{"formula": "CuAlO2", "sg": "R3m", "xc": "MACE-MPA-0 (machine-learned potential)", "compression modulus [GPa]": 111, "lab value": "CuAlO2 (R-3m): bulk modulus = 200 GPa (high-pressure X-ray diffraction)"}
{"formula": "Ni2CoSn", "sg": "F-43m", "xc": "SevenNet-0 (machine-learned potential)", "ΔE_f [eV/atom]": -0.07}
{"formula": "Pb2S3", "sg": "R-3, rhombohedral", "xc": "vdW-DF-C09", "volume per atom [Å3/atom]": 26.8}
{"formula": "Y4Co2Sn5", "sg": "C2/m, monoclinic", "case": "-1% isotropic strain within the (010) plane", "xc": "DFT-r2SCAN", "N(E) within ~0.4 eV of E_F [states/eV per atom]": 0.586, "E_strain [meV per atom]": 2.184, "mean in-plane stress (negative in compression) [GPa]": -1.569}
{"formula": "SnGe4Se5", "sg": "Immm", "xc": "DFT (LDA)", "remark": "doubtful: it includes the strain energy of another functional's geometry", "ΔE_f [eV/atom]": -0.26}
{"formula": "C13H10N4O5", "sg": "C2, monoclinic", "case": "+1.5% isotropic strain within the (010) plane", "xc": "r2SCAN+D3(BJ)", "computed E_gap [eV]": 2.06}
{"formula": "ZrTaNb", "sg": "P3m1", "case": "-2.4% biaxial strain in the (0001) plane", "xc": "WC", "volume per atom [Å3/atom]": 18.5}
{"formula": "ZnSe", "sg": "P6_3mc, hexagonal", "case": "under uniaxial strain of -2.4% in the [11-20] direction, other dimensions fixed", "xc": "DFT-PBEsol", "lowest ω_opt(Γ) (< 0 if imaginary) [cm⁻¹]": 20.25}
{"formula": "CV2", "sg": "P-3m1, trigonal", "xc": "DFT-PBEsol", "volume per atom [Å3/atom]": 10.6, "lab value": "CV2 (Pbcn): volume = 10.99 Å³/atom (diffraction)"}
{"formula": "Sc2O3", "sg": "Pbca, orthorhombic", "case": "+2.4% isotropic strain within the (100) plane", "xc": "DFT-r2SCAN", "E_strain [meV per atom]": 12.49, "mean in-plane stress (negative in compression) [GPa]": 7.029}
{"formula": "Sc2CI2", "sg": "R-3m, rhombohedral", "case": "C2/m starting geometry", "xc": "SevenNet-l3i5+D3(BJ) (machine-learned potential)", "ΔE_f [eV/atom]": -1.17}
{"formula": "Bi8Te3", "sg": "R-3m, rhombohedral", "xc": "GFN1-xTB (tight binding)", "volume per atom [Å3/atom]": 32.4}